Computed values

At the HSE06 hybrid DFT level, monoclinic Cu2AgAuGa4O8 [C2/m] shows a mean atomic volume of 12 Å³ per atom.
At the DFT (PBEsol) level, orthorhombic Ni3PtAg5 [Imm2] shows a mean atomic volume of 14 Å³ per atom.
At the PET-OMAD-S (machine-learned potential) level, Ga3NP2 [Imm2] shows a mean atomic volume of 17 Å³ per atom.
At the HSE06 hybrid DFT level, tetragonal RbBrF [I4/mmm] shows a mean atomic volume of 28 Å³ per atom.
According to EAM (force field), MgPt4NiPd3 [Fmm2] has a mean atomic volume of 15 Å³ per atom.
At the DFT (PBEsol) level, CrCo2Ge Heusler alloy shows a mean atomic volume of 11 Å³ per atom.
At the rigid-ion Morse (force field) level, monoclinic Ba3Sr3TiO8 [C2/m] shows a mean atomic volume of 19 Å³ per atom.
According to DFT (PBEsol), orthorhombic PtCo3 [Fmmm] has a mean atomic volume of 12 Å³ per atom.
At the DFT (PBEsol) level, triclinic CoAu2Sn4 [P-1] shows a mean atomic volume of 21 Å³ per atom.
According to DFT (PBEsol), orthorhombic Mg3NiO4 [Cmmm] has a mean atomic volume of 9 Å³ per atom.
According to r²SCAN+D4, monoclinic B3NPAs [Cm] has a mean atomic volume of 11 Å³ per atom.
According to HSE06 hybrid DFT, RaCd2As2 [P-3m1] has a mean atomic volume of 29 Å³ per atom.
At the SevenNet-l3i5 (machine-learned potential) level, monoclinic Mg3YScCo2 [C2/m] shows a mean atomic volume of 21 Å³ per atom.
According to r²SCAN+D3(BJ), monoclinic Hf2Zr2SnS10 [C2/m] has a mean atomic volume of 23 Å³ per atom.
At the SevenNet-l3i5 (machine-learned potential) level, wolframite-type MgMoO4 [P2/c] shows a mean atomic volume of 11 Å³ per atom. Experiment gives MgMoO4 (C2/m) a volume of 13.23 Å³/atom (293 K, diffraction).
At the DFT (PBEsol) level, hexagonal V3WB8 [P6/mmm] shows a mean atomic volume of 8 Å³ per atom.
According to MACE-MPA-0+D3(BJ) (machine-learned potential), monoclinic LuSc3H4O4Se4 [Cm] has a mean atomic volume of 14 Å³ per atom.
At the r2SCAN meta-GGA level, monoclinic Sr2PtLi [Cm] shows a mean atomic volume of 33 Å³ per atom.
According to HSE06 hybrid DFT, MgP4 [P21/c] has a mean atomic volume of 20 Å³ per atom. Experimentally, MgP4 (P21/c) has a volume of 19.46 Å³/atom (diffraction).
At the rigid-ion Morse (force field) level, tetragonal ordered Ba0.5Sr0.25Ca0.25O [P4/mmm] shows a mean atomic volume of 18 Å³ per atom.
According to PET-OMAD-S+D3(BJ) (machine-learned potential), MgHgTe2 [Pmn21] has a mean atomic volume of 33 Å³ per atom.
At the HSE06 hybrid DFT level, monoclinic Mg4Pd6SnPb [C2/m] shows a mean atomic volume of 17 Å³ per atom.
At the SevenNet-0+D3(BJ) (machine-learned potential) level, YCuO2 [C2/m] shows a mean atomic volume of 15 Å³ per atom.
According to r2SCAN meta-GGA, orthorhombic Sc2CoAs [Amm2] has a mean atomic volume of 17 Å³ per atom.